Calculated properties

Zr3SSe2Te3 [P3m1, #156] / rev-vdW-DF2 / near-Fermi-level density of states (DOS, window half-width ≈ 0.2 eV) 0.274 states/eV per atom
LaInS2 [R-3m], -3% biaxial strain in the (0001) plane / evGW0@r2SCAN / calculated energy band gap 2.28 eV
Cu2UF6 [P321, #150] / SevenNet-0 (machine-learned potential) (remark: without LO-TO splitting) / maximum zone-center phonon frequency (no LO-TO splitting) 393 cm^-1
BaCuSO [Pmmm, #47], -0.75% axial strain in the [001] direction / HSE06 / calculated energy band gap 0.00 eV
Sc6TeO12 [R-3], at 12 GPa / TM / median of the optical transition energies 8.530 eV
BaSrZrTaO6 [P4/nmm], +2.25% shear strain between [001] and [110] / r2SCAN / near-Fermi-level density of states (DOS, window half-width ≈ 0.4 eV) 0.197 states/eV per atom / E_strained − E_unstrained 1.608 meV per atom / shear stress σ_s 1.608 GPa
3R-Ta2CS2, +1% biaxial strain parallel to (0001) / r2SCAN+D3(BJ) / a 3.306 Å / lattice parameter c 25.38 Å / crystal density 9.081 g cm⁻³ / mean NN distance 2.337 Å / shortest C–neighbor distance in the first coordination shell 2.240 Å / distance from C to its farthest first-shell neighbor 2.240 Å [observed: unstrained Ta2CS2 (3-layer polytype, R-3m): a = 3.276, c = 25.62 Å (powder)]
Mg5Se4Te [I4/m, #87] / PET-OMAD-S+D3(BJ) (machine-learned potential) / elastic stiffness constant C44 37.53 GPa / Poisson's ratio from the Hill-averaged bulk and shear moduli 0.228 / longitudinal acoustic velocity (polycrystalline average) 5.184 km s⁻¹ / polycrystalline transverse sound velocity 3.076 km s⁻¹ / elastic Debye temperature θ_D 371.0 K
CaLaInSn [Amm2] / r2SCAN+SOC / E_f -0.76 eV atom⁻¹
CdCuZn2O4 [P2/m, #10], at p = 12 GPa / PET-MAD-S 1.6 (machine-learned potential) / average volume per atom 9.9 Å³ per atom
Fe4Pd3Ni [I4/mmm, #139], +1.6% biaxial strain parallel to (001) / r2SCAN / near-Fermi-level density of states (DOS, window half-width ≈ 0.2 eV) 0.615 states/eV per atom / DOS spin polarization near E_F -58.12 % / largest local spin magnetic moment μ_spin 3.129 μB
BaSrSbBr [R3m, #160] / SevenNet-0 (machine-learned potential) / elastic stiffness constant C44 8.47 GPa / Poisson's ratio from the Hill-averaged bulk and shear moduli 0.330 / longitudinal acoustic velocity (polycrystalline average) 2.850 km s⁻¹ / polycrystalline transverse sound velocity 1.437 km s⁻¹ / elastic Debye temperature θ_D 140.0 K